DFT results

Task: estimate the PBE result for Li8ZrO6 (space group R-3) (+5.4% shear strain between [11-20] and [1-100]).
Answer: computed smallest direct gap 5.115 eV

Task: estimate the PBEsol result for CaCd2P2 (space group P-3m1) (+0.8% uniaxial strain along [11-20]).
Answer: computed smallest direct gap 0.855 eV
Experimentally, unstrained CaCd2P2 (P-3m1) has a band gap of 1.58 eV (powder, photoluminescence).

Task: estimate the LDA result for lead sulfide (space group Cmcm).
Answer: computed smallest direct gap 0.964 eV
When PbS (rocksalt, Fm-3m) is measured, the smallest direct gap is 0.41 eV (300 K).

Task: estimate the PBEsol result for InAlO3 (space group R32).
Answer: computed smallest direct gap 2.518 eV

Task: estimate the GW (G0W0 from PBE) result for ordered Ga1.5Al0.5O3 (space group R3).
Answer: computed smallest direct gap 5.543 eV
In experiments on Ga1.5Al0.5O3 (alloy, monoclinic beta, C2/m), the band gap is 5.15 eV (film, XPS energy loss onset).

Q: What does RPBE+D3 give for HgClI (space group P-4m2)?
A: The computed smallest direct gap is 0.864 eV.

Task: estimate the GW (G0W0 from PBE) result for aluminum niobate (space group P-4m2).
Answer: computed smallest direct gap 3.465 eV

Q: What does PBE give for PbSrTiZrO6 (space group F-43m) (on the lattice of BaSrTiZrO6)?
A: The computed smallest direct gap is 2.429 eV.

Q: What does HSE06@PBE give for gamma-Y2Si2O7 (space group P21/c)?
A: The computed smallest direct gap is 6.752 eV.

Task: estimate the LAK result for Sr2TiSnO6 (space group P4/mmm).
Answer: computed smallest direct gap 2.981 eV

Task: estimate the GW (G0W0 from PBEsol) result for TlScS2 (space group P6_3/mmc).
Answer: computed smallest direct gap 2.915 eV

Q: What does PBE0@PBE give for cesium lead iodide (space group P4/mbm)?
A: The computed smallest direct gap is 2.815 eV.

Q: What does PBEsol give for BaCaTi2O6 (space group I-42m) (+1.2% biaxial strain in the (100) plane)?
A: The computed smallest direct gap is 2.014 eV.

Task: estimate the PBE result for CdZn4SSe4 (space group Imm2).
Answer: computed smallest direct gap 1.089 eV

Q: What does HSE06@PBE give for CaLaAlO4 (space group I4mm)?
A: The computed smallest direct gap is 5.357 eV.

Q: What does HSE06 give for SnSiO4 (space group Cmmm) (+0.8% biaxial strain in the (001) plane)?
A: The computed smallest direct gap is 3.598 eV.

Task: estimate the LDA result for Ga7AlN8 (space group Cm) (-1.5% uniaxial strain along [010]).
Answer: computed smallest direct gap 1.908 eV

Q: What does HSE06 give for AlGa2N3 (space group Imm2)?
A: The computed smallest direct gap is 3.755 eV.
Experimentally, AlGa2N3 (alloy, P63mc) has a band gap of 4.09 eV (film, photoluminescence peak).

Task: estimate the r2SCAN+rVV10 result for BaMg2Bi2 (space group P-3m1) (-3% biaxial strain in the (0001) plane).
Answer: computed smallest direct gap 0.933 eV

Q: What does HSE06 give for zinc-blende AlP (space group F-43m)?
A: The computed smallest direct gap is 4.150 eV.
When AlP (F-43m) is measured, the smallest direct gap is 3.58 eV (zincblende, 300 K).

Q: What does LDA give for 6H-SiC (space group P63mc) (started as P63mc (form 1))?
A: The computed smallest direct gap is 3.158 eV.
When SiC (cubic, F-43m) is measured, the smallest direct gap is 6.0 eV (300 K).

Task: estimate the PBE result for ordered Mg0.5Zn0.5Se (space group P3m1) (+1.6% biaxial strain in the (0001) plane).
Answer: computed smallest direct gap 1.406 eV

Q: What does PBEsol+U give for BaPbSn2O6 (space group P4/mmm) (on the lattice of BaPbTi2O6)?
A: The computed smallest direct gap is 2.596 eV.

Task: estimate the r2SCAN result for GeSi3 (space group R3m) (+0.75% biaxial strain in the (0001) plane).
Answer: computed smallest direct gap 1.285 eV

Task: estimate the GW (G0W0 from PBE) result for YAl3N4 (space group P3m1).
Answer: computed smallest direct gap 3.641 eV

Task: estimate the HSE06@PBE result for tetragonal strontium hafnate (space group I4/mcm).
Answer: computed smallest direct gap 5.940 eV
Experimentally, SrHfO3 (Pnma) has a band gap of 6.1 eV (film, spectroscopic ellipsometry).

Q: What does HSE06 give for Ga6N5P (space group Cm)?
A: The computed smallest direct gap is 0.552 eV.

Q: What does GW (G0W0 from PBEsol) give for GaAlBN3 (space group P3m1) (at 8 GPa)?
A: The computed smallest direct gap is 4.874 eV.

Q: What does PBEsol give for KTaS3 (space group R3m)?
A: The computed smallest direct gap is 1.319 eV.

Q: What does GW (G0W0 from PBE) give for ordered AlP0.5Sb0.5 (space group P3m1) (-3% uniaxial strain along [11-20], other dimensions held)?
A: The computed smallest direct gap is 0.966 eV.

Task: estimate the PBE0 result for SrCa2MgGe2 (space group Pmn2_1) (remark: doubtful: the step to a band edge, which was taken from another method's bands, may not hold here).
Answer: computed smallest direct gap 1.025 eV

Q: What does HSE06@PBE give for SnMgSiGeN4 (space group Cm) (-1% biaxial strain in the (001) plane)?
A: The computed smallest direct gap is 2.343 eV.